DFT results

Compound	Space group	System	experiment	Theory	Remark	Atomic volume [Å³ per atom]
Li2PdC2	P-3m1, No. 164	-	-	PBE	-	13.4
TaNbO5	Pmm2	-1% biaxial strain in the (100) plane	-	PBE	-	14.0
ordered In0.5Ga0.5N	P3m1, No. 156	+1.2% uniaxial strain along [0001]	-	PBEsol	-	13.5
Fe3TlTe3	P63/m, No. 176	+1.6% uniaxial strain along [0001]	unstrained Fe3TlTe3 (P63/m): volume = 22.84 Å³/atom (diffraction)	CHGNet 0.3.0 (machine-learned potential)	-	24.0
InGa2AlO6	R3, No. 146	-	-	PBE	-	10.4
BaSnHf2O6	Amm2	+1.5% uniaxial strain along [100]	-	PBE	-	15.0
GdPd	Cmcm, No. 63	-	volume = 22.41 Å³/atom (diffraction)	PBEsol	-	22.1
Zn5Sn	R32, No. 155	-	-	PET-OMAD-S (machine-learned potential)	-	17.4
Pb2TiSnO6	Pmm2, No. 25	-	-	PBE	-	13.8
ScInN2	P3m1	+3.6% biaxial strain in the (0001) plane	-	LDA	doubtful: it relaxed to a cell whose proportions differ from the given one's by over 8%	13.2
ordered Ge0.4Si0.6C	R3m, No. 160	-	-	PET-OMAD-S (machine-learned potential)	-	11.0
PdNiSi2	P21/m, No. 11	-	-	PET-MAD-S 1.6 (machine-learned potential)	-	13.4